PBEsol predicts that Sc2TeS (space group R-3m) has a single-crystal elastic constant C13 of 60.55 GPa, a single-crystal elastic constant C33 of 151.6 GPa, a single-crystal elastic constant C44 of 65.87 GPa, an intraband plasma frequency ωp (isotropic average) of 2.293 eV, a ħω_p,ab of 2.701 eV and a product of resistivity and electron mean free path, averaged over directions of 33.72 10⁻¹⁶ Ω m².

r2SCAN gives C15 NbCo2 (space group Fd-3m) (+3% uniaxial strain along [111]) an average volume per atom of 12.6 Å³ per atom. As measured, unstrained NbCo2 (Fd-3m) has a volume of 12.95 Å³/atom (diffraction).

PBEsol gives cubic Mg3Te2Cl2 (space group I213, No. 199) a K0 of 35 GPa.

EAM (force field) predicts that tetragonal PdAuAg (space group I4mm, No. 107) has a single-crystal elastic constant C44 of 53.90 GPa, a νH of 0.384, a polycrystalline longitudinal elastic wave velocity vl of 3.741 km/s, a polycrystalline transverse sound velocity of 1.626 km/s and a ΘD (elastic) of 216.4 K.

SCAN+rVV10 predicts that cubic La3YO (space group Pm-3m, No. 221) (under 1.5 GPa pressure) has an average volume per atom of 26.8 Å³ per atom.

PBEsol predicts that monoclinic Ga2Al2AsSb3 (space group Cm, No. 8) (at the lattice parameters of Ga2Al2PSb3) (remark: without LO-TO splitting) has a highest phonon wavenumber at q = 0 (without LO–TO splitting) of 342 cm^-1.

HSE06 gives cubic Ni2In (space group Fd-3m, No. 227) (remark: without LO-TO splitting) a highest phonon wavenumber at q = 0 (without LO–TO splitting) of 327 cm^-1.

LDA gives orthorhombic BeZnTe2 (space group Pmc21, No. 26) a mh* (harmonic average over directions) of 0.308 m_e.

PET-OMat-S (machine-learned potential) predicts that tetragonal MgHgZn2S4 (space group I-42m, No. 121) has a single-crystal elastic constant C44 of 33.44 GPa, a νH of 0.321, a polycrystalline longitudinal elastic wave velocity vl of 4.552 km/s, a polycrystalline transverse sound velocity of 2.338 km/s and a ΘD (elastic) of 276.4 K.

MS2 predicts that TiMoSi3C5 (space group P3m1) (+2% biaxial strain in the (0001) plane) has a density of states N(E) averaged over approximately EF ± 0.2 eV of 0.305 states/eV per atom.

HSE06+D3(BJ) predicts that trigonal Hf2ZrSnSe8 (space group P3m1, No. 156) (+3.6% shear deformation between [11-20] and [0001]) has a calculated Eg of 1.01 eV.

LDA predicts that rhombohedral Sc2SiSe (space group R-3m, No. 166) has a density of states N(E) averaged over approximately EF ± 0.2 eV of 0.282 states/eV per atom and a ⟨vF⟩ of 4.811 10⁵ m/s.

r2SCAN+D3(BJ)-ATM predicts that monoclinic Be2Zn2Se3S (space group Cm, No. 8) has a mh* (harmonic average over directions) of 0.399 m_e.

WC predicts that tetragonal MgRh2NiC (space group P4/mmm, No. 123) (biaxial ε∥ = -2.4%, (110) plane) has a calculated Eg of 0.00 eV.

EV93 gives orthorhombic Sc2Ga3AlN6 (space group Cmmm, No. 65) a mh* (harmonic average over directions) of 0.393 m_e.

PBEsol gives monoclinic Gd3Rb2TlS6 (space group C2/m, No. 12) a density of 5.430 g/cm^3, a nearest-neighbor distance averaged over all atoms of 2.877 Å, a unit cell dimension a of 7.003 Å, a lattice constant b of 12.13 Å, a c lattice constant of 7.840 Å and a conventional unit-cell parameter β of 107.3 °.